Simulation summary

DFT (r2SCAN) run on Y2Ni2Zn (space group Immm) finished: mean Bader atomic volume of yttrium = 16.2 Å^3, mean Bader atomic volume of nickel = 19.8 Å^3, mean Bader atomic volume of zinc = 19.4 Å^3
hybrid DFT (HSE06) run on PbScO(AsO4) (space group C2/c) finished: calculated energy gap = 4.58 eV
r2SCAN+rVV10 run on ordered Ta0.75Nb0.25S2 (space group R-3m) finished: modulus of rigidity = 26.5 GPa, Young's modulus E = 66.9 GPa, Poisson's ratio = 0.26, ρ = 6.19 g/cc, bulk modulus = 37.5 GPa, universal elastic anisotropy index = 8.2
r2SCAN+rVV10 run on BaRuCl6 (space group C2/c) finished: volume per atom = 26.5 Å³ per atom
DFT (r2SCAN) run on SrTiIrO6 (space group P312) finished: Ir spin moment magnitude (with SOC) = 1.07 μB, O spin moment magnitude (with SOC) = 0.16 μB
r2SCAN+U+rVV10 run on AgPbMn2Cl8 (space group P-1) finished: volume per atom = 24.3 Å³ per atom
r2SCAN+SOC run on C12H8N2O4S2 (space group C2/c) finished: valence-band spin splitting Δv = 0.00 meV, coefficient α of the SOC-induced valence-band spin splitting = 0.00 eV Å, spin splitting of the conduction band = 0.00 meV, spin-splitting coefficient αCB = 0.00 eV Å
DFT (r2SCAN) run on Ni3B (space group Pnma) finished: volume per atom = 9.2 Å³ per atom [expt.: volume 9.48 Å³/atom (293 K, diffraction)]
DFT (r2SCAN) run on ErBiW2O9 (space group Pnma) finished: energy separation between the two highest valence bands = 0.00 eV
DFT (r2SCAN) run on La2Ir5P2 (space group P4/mmm) finished: ratio of absorption cross-section to particle volume for a small sphere suspended in water at wavelengths of 400 to 700 nm = 14 μm²/μm³, ratio of absorption cross-section to particle volume for a small sphere suspended in water at wavelengths of 700 to 1350 nm = 3.7 μm²/μm³
r2SCAN+rVV10 run on Cs2Ag2ZrSe2S2 (space group C2) finished: energy separation between the two highest valence bands = 0.11 eV
r2SCAN+U run on CaInCr2O8 (space group I-4m2) finished: size of the In NMR quadrupolar coupling CQ = 83.2 MHz, position of the highest-frequency peak in the indium NQR spectrum = 13.9 MHz